Simulation summary

crystal & symmetry & case & expt. & functional & remark & result \\
\hline
monoclinic zinc tungstate & - & at 300 K & thermal conductivity 4.76 W/(m K) (along a, 300 K, steady-state longitudinal heat flow) & DFT (r2SCAN) & - & lattice thermal conductivity 4.4 W/(m K); isotopically pure lattice thermal conductivity 4.4 W/(m K); lattice thermal conductivity in 100 nm grains 3.5 W/(m K); lattice thermal diffusivity 1.5 mm²/s; isochoric heat capacity 2.83 MJ/(m³ K); heat capacity weighted anharmonic linewidth percent of frequency 2.5 \\
Ba2BiAlS5 & Cmc21 & - & - & r2SCAN and r2SCAN+rVV10 & - & highest polar longitudinal frequency 488 cm-1 \\
PZO (PbZrO$_{3}$) & Pba2 & - & PbZrO3 (Pbam): density 8.3 g/cm³ & DFT (r2SCAN) & - & energy above hull 37 meV/atom; cohesive energy 6.11 eV/atom; density 7.83 g/cm³; formation energy with spin-orbit coupling -2.647 eV/atom \\
BaThBr$_{6}$ & Pmma & - & - & r2SCAN+rVV10 & - & highest phonon frequency 182 cm-1; highest longitudinal phonon frequency at gamma 182 cm-1; mean phonon frequency 103 cm-1; Debye temperature of the mean phonon frequency 197 K; widest phonon gap 0 cm-1; zero point energy 19.1 meV/atom \\
Ga2Ti2O7 & P21/c & - & - & DFT (r2SCAN) & - & electron Frohlich coupling 4.28; electron polaron binding 361 meV; electron polaron mass 12 m_e; hole Frohlich coupling 3.04; hole polaron binding 255 meV; hole polaron mass 4.0 m_e \\
BaCaMn$_{2}$O$_{5}$ & P4/mmm & - & - & r2SCAN+U & - & mean on site force constant (Ba) 125 N/m; mean on site force constant (Ca) 132 N/m; mean on site force constant (Mn) 298 N/m; mean on site force constant (O) 163 N/m \\
TaMnRuSn & F-43m & - & - & DFT (r2SCAN) & without LO-TO splitting & top optical phonon 266 cm⁻¹ \\
MgH2Se2O8 & P21/c & - & - & DFT (r2SCAN) & - & rms displacement along one axis at 0 K (Mg) 0.054 Å; rms displacement along one axis at 0 K (H) 0.138 Å; rms displacement along one axis at 0 K (Se) 0.040 Å; rms displacement along one axis at 0 K (O) 0.067 Å \\